Simulation summary

Q: What does hybrid DFT (HSE06) give for LuScO3 (P6_3cm, no. 185)?
A: The calculated direct gap E_g^dir is 4.71 eV.

Q: What does DFT (r2SCAN) give for perovskite MnVO3 (Pnma) (remark: the magnetic order is undecided)?
A: The largest atomic magnetic moment is 4.01 μ_B, the net magnetization is 1.43 T, the unsigned degree of spin polarisation at E_F is 100 % and the energy of the lowest non-ferromagnetic order relative to the ferromagnetic state is 1.1 meV per magnetic atom.

Task: estimate the r²SCAN+rVV10 result for PtHfTeSe6 (P-31c, no. 163).
Answer: volume per atom 25 Å³ per atom

Task: estimate the r²SCAN+rVV10 result for LaY4BiO10 (P-1, no. 2) (NM calculation).
Answer: formation energy per atom -3.3 eV/atom

Q: What does DFT (r2SCAN) give for Co2Pt3 (P4_132, no. 213)?
A: The volume per atom is 14 Å³ per atom.

Q: What does r²SCAN+rVV10 give for NiSi2S5 (P-1, no. 2)?
A: The formation energy per atom is -0.6 eV/atom.

Task: estimate the r²SCAN+rVV10, at 300 K with vibrations result for SrB2O3(OH)2 (P21).
Answer: V(300 K) from r2SCAN with phonon contributions 8.77 Å³ per atom

Task: estimate the DFT (r2SCAN) result for Tl2Ca2O5 (Cmcm).
Answer: calculated electronic band gap 1.4 eV

Task: estimate the DFT (r2SCAN) result for V5O6(131) (C2/m, no. 12).
Answer: surface energy 1.4 J/m^2

Q: What does r²SCAN+U give for Li5Fe3O8 (C2, no. 5)?
A: The formation energy per atom is -1.9 eV/atom.

Q: What does a fit to the RPA's screening (on r²SCAN's bands) give for Li11TiP5 (Cm, no. 8)?
A: The inverse screening length μ is 1.15 Å⁻¹.

Q: What does r²SCAN+rVV10 give for Sn3N2 (P-3m1) (no spin)?
A: The volumetric mass density is 7.03 g/cm3, the atomisation energy per atom is 3.93 eV/atom and the total density of states (TDOS) at E_F is 0.182 per eV per atom.

Q: What does derived from spin-polarised G₀W₀@HSE06 give for Ag2Co(SO4)F3 (P1, no. 1) (start: HSE06)?
A: The G0W0 correction to the HSE06 band gap is 1.44 eV.

Q: What does DFT (r2SCAN) give for FeAl2 (Fddd, no. 70)?
A: The energy of the lowest non-altermagnetic order relative to the lowest altermagnetic order is -35.1 meV per magnetic atom.

Task: estimate the DFT (r2SCAN) result for ScF3 (P-3m1, no. 164).
Answer: bulk modulus K 111 GPa
Measurements on ScF3 (Pm-3m) find a bulk modulus of 60 GPa (powder, high-pressure diffraction in silicone oil).

Q: What does DFT (r2SCAN) give for RbRaAs (P6_3/mmc, no. 194)?
A: The formation energy per atom is -0.9 eV/atom.

Q: What does DFT (r2SCAN) give for Ti3Mo18Re6Se32 (P1, no. 1)?
A: The bulk modulus K is 49 GPa.

Q: What does DFT (r2SCAN) give for NbNiB (Pnma, no. 62)?
A: The volumetric mass density is 8.21 g/cm3, the energy above the convex hull of competing phases is -14 meV/atom, the atomisation energy per atom is 6.38 eV/atom and the total density of states (TDOS) at E_F is 0.13 per eV per atom.

Q: What does hybrid DFT (HSE06) give for TaMo2O6 (P4_2nm, no. 102)?
A: The HSE06-calculated average altermagnetic (AM) splitting of opposite-spin bands is 0.102 eV.

Task: estimate the r²SCAN+rVV10 result for SrSn4 (R-3m, no. 166) (NM calculation).
Answer: volume per atom 34 Å³ per atom
As measured, SrSn4 (Cmcm) has a volume of 28.32 Å³/atom (293 K, diffraction).

Task: estimate the G₀W₀@HSE06 result for ZnVO3 (C2/c, no. 15).
Answer: minimum spin-conserving direct band gap (HSE06+G0W0) 2.42 eV, splitting between majority- and minority-spin conduction band edges in HSE06-based G0W0 0.49 eV, HSE06+G0W0 band gap 2.13 eV and valence band edge spin splitting (HSE06+G0W0) 1.94 eV

Q: What does DFT (r2SCAN) give for ThWN3 (Pnma, no. 62)?
A: The volumetric mass density is 12.16 g/cm3, the energy above the convex hull of competing phases is -14 meV/atom, the atomisation energy per atom is 6.97 eV/atom and the total density of states (TDOS) at E_F is 0.26 per eV per atom.

Q: What does DFT (r2SCAN) give for RuAl2Sn4 (Pmma, no. 51)?
A: The volume per atom is 25 Å³ per atom.

Q: What does r²SCAN+rVV10 give for FeScGeSe5 (Cm, no. 8)?
A: The calculated direct gap E_g^dir is 0.81 eV.

Q: What does r²SCAN+DMFT at 600 K with a fixed double counting, paramagnetic give for Ni2MnTe2 (P-3m1, no. 164) (double counting: fixed, bands: r2scan, kelvin: 600)?
A: The E_g (DMFT, paramagnetic) is 0.0 eV, the maximum single-axis long-lived local moment of the paramagnetic phase from DMFT is 4.09 μ_B and the maximum DMFT instantaneous local moment √⟨m_z²⟩ is 4.17 μ_B.

Task: estimate the DFT (r2SCAN) result for MnCuAl2 (P4/mmm, no. 123) (remark: the magnetic order is undecided).
Answer: largest atomic magnetic moment 3.08 μ_B, net magnetization 0.64 T and unsigned degree of spin polarisation at E_F 21 %

Task: estimate the r²SCAN+rVV10 fit to orders, Monte Carlo result for K4Cr4Te7Se (R3m).
Answer: Curie point from a fit to magnetic orderings 190 K

Task: estimate the DFT (r2SCAN) result for Ti2TcO6(110) (Pnnm, no. 58).
Answer: surface energy 1.2 J/m^2

Task: estimate the DFT (r2SCAN) result for Nb6TcBi (Pm-3).
Answer: rigidity modulus 72.3 GPa and Young's modulus 192 GPa

Q: What does DFT (r2SCAN) give for ordered In2.5Al0.5O2 (C2/m, no. 12)?
A: The formation energy per atom is -1.6 eV/atom.

Task: estimate the r²SCAN+U result for Li9Fe6Cr(PO4)8 (Pm, no. 6) (remark: the magnetic order is undecided).
Answer: largest atomic magnetic moment 3.46 μ_B, net magnetization 0.06 T and energy of the lowest non-ferromagnetic order relative to the ferromagnetic state -10 meV per magnetic atom

Task: estimate the DFT (r2SCAN) result for YCo (R-3m, no. 166).
Answer: largest atomic magnetic moment 1.61 μ_B, net magnetization 0.00 T, unsigned degree of spin polarisation at E_F 0.00 % and energy of the lowest non-ferromagnetic order relative to the ferromagnetic state -33 meV per magnetic atom
When YCo (amorphous) is measured, the saturation moment per atom is 0.3 μB (film, 4.2 K).